DFT results

Within DFT-HSE06, ScAlN2 (R3m) (+3% biaxial strain in the (0001) plane, other dimensions held) is found to have a computed E_g^dir of 4.255 eV.

Sn₂PbSi₅ (P4̄2m, No. 111) (fixed Sn₂GeSi₅ cell) was studied in DFT-HSE06, where its computed E_g^dir equals 0.497 eV.

LiTaO3 (Cmmm) was studied in DFT-PBEsol, where its computed E_g^dir equals 2.865 eV. When LiTaO3 (R3c) is measured, the smallest direct gap is 4.9 eV (298 K).

Within SG4, dehydroxylated pyrophyllite (Al₂Si₄O₁₁) (-1.5% [010] uniaxial strain) is found to have a computed E_g^dir of 4.421 eV.

wurtzite zinc telluride (P6₃mc, No. 186) was studied in DFT-HSE06, where its computed E_g^dir equals 2.265 eV. When ZnTe (P63mc) is measured, the band gap is 2.3 eV (nanostructure, micro-photoluminescence of single nanowires at room temperature).

Within DFT-HSE06, CaH₄O₂Br₂ (C2/m, No. 12) is found to have a computed E_g^dir of 6.072 eV.

Within DFT-HSE06, Rb₂AsAgCl₆ (Fm3̄m, No. 225) is found to have a computed E_g^dir of 3.291 eV.

Within DFT-r2SCAN, ordered Mg₀.₅Hg₀.₅Te (P4̄m2, No. 115) ((001)-plane biaxial strain: +1%, cell clamped out of plane) is found to have a computed E_g^dir of 0.943 eV.

Within HISS+SOC, LiCu2VSe4 (P-42m) is found to have a computed E_g^dir of 2.163 eV, a G_H of 11.32 GPa, a Hill Young's modulus E_H of 28.85 GPa, an elastic stiffness constant C11 of 60.45 GPa, an elastic stiffness constant C12 of 11.35 GPa and an elastic stiffness constant C13 of 5.76 GPa.

BaSrCa2P2O (I4mm) (-1% uniaxial strain along [001]) was studied in HISS, where its computed E_g^dir equals 1.754 eV, its E_strained − E_unstrained equals 0.706 meV per atom and its applied uniaxial stress (σ > 0 for tension) equals -0.943 GPa.

TlPS₂Se₂ (C2, No. 5) was studied in DFT-r2SCAN, where its computed E_g^dir equals 1.178 eV.

Within DFT-HSE06, Ba₄P₂O (Cmce, No. 64) ((001)-plane biaxial strain: +1%) is found to have a computed E_g^dir of 1.591 eV, an E_strained − E_unstrained of 1.202 meV per atom and an average in-plane normal stress (+ tensile, − compressive) of 0.600 GPa.

Within evGW0@r²SCAN, cesium hexafluoroiodate(V) (R3̄, No. 148) ((101̄0)-plane biaxial strain: -1%) is found to have a computed E_g^dir of 7.356 eV.

ordered Mg₀.₅Zn₀.₅Te (R3m, No. 160) ((0001)-plane biaxial strain: +0.75%) was studied in DFT-HSE06, where its computed E_g^dir equals 2.213 eV.

Within DFT-HSE06, Cd₆ZnSe₇ (R3m, No. 160) is found to have a computed E_g^dir of 1.524 eV.

B₅N₃PAs (Imm2, No. 44) was studied in B3PW91, where its computed E_g^dir equals 1.811 eV.

Within r²SCAN+rVV10, K2NiF4-type barium orthostannate ((001)-plane biaxial strain: +0.8%) is found to have a computed E_g^dir of 3.723 eV.

Zn₄AsPN₆ (Cm, No. 8) ((010)-plane biaxial strain: +1%) was studied in DFT-PBEsol, where its computed E_g^dir equals 2.240 eV.

Within HSE12s, scheelite lutetium niobate ((001)-plane biaxial strain: +1%, cell clamped out of plane) is found to have a computed E_g^dir of 5.692 eV.

RaS₂ (C2/c, No. 15) ((001)-plane biaxial strain: +1.6%) was studied in optB86b-vdW, where its computed E_g^dir equals 1.844 eV.

Within DFT-PBEsol, Cu₂GaBS₄ (I4̄, No. 82) (+4.5% [100] uniaxial strain) is found to have a computed E_g^dir of 1.688 eV.

VRhSn (F-43m) (on the lattice of TaRhSn) was studied in GLLB-SC, where its computed E_g^dir equals 1.109 eV.

Within DFT-HSE06, Cs2PdH6 (Fm-3m) (at 3 GPa) is found to have a computed E_g^dir of 4.184 eV.

Within MS0, Cd₅HgZn₂S₈ (P3m1, No. 156) is found to have a computed E_g^dir of 1.093 eV.

Within DD-RSH-CAM, YGa₂AlN₄ (I4̄, No. 82) is found to have a computed E_g^dir of 4.171 eV.

Within DFT-HSE06, HfFeIrAl (F-43m) is found to have a computed E_g^dir of 1.533 eV, a G_H of 141.0 GPa, a Hill Young's modulus E_H of 347.1 GPa, an elastic stiffness constant C11 of 380.6 GPa, an elastic stiffness constant C12 of 132.2 GPa and an elastic stiffness constant C44 of 153.5 GPa.

Sr₂BiSbO₆ (R3̄, No. 148) (2 GPa) was studied in DD-RSH-CAM, where its computed E_g^dir equals 5.014 eV.

Within r²SCAN+D3(BJ)-ATM, Cd₈S₆TeSe (Pm, No. 6) is found to have a computed E_g^dir of 1.412 eV.

LiYTe₂ (R3̄m, No. 166) was studied in rSCAN, where its computed E_g^dir equals 2.428 eV.

CsRbCaH₄ (I4mm, No. 107) was studied in ωB97X, where its computed E_g^dir equals 9.001 eV.

AgAlSe2 (P3m1) (-1.5% uniaxial strain along [1-100]) was studied in PBE0, where its computed E_g^dir equals 2.667 eV, its E_strained − E_unstrained equals 1.311 meV per atom and its applied uniaxial stress (σ > 0 for tension) equals -1.337 GPa. As measured, unstrained AgAlSe2 (chalcopyrite, I-42d) has a band gap of 2.55 eV.

Within BEEF-vdW, Ba₃Sr₃As₂PBr₃ (Cm, No. 8) is found to have a computed E_g^dir of 1.529 eV.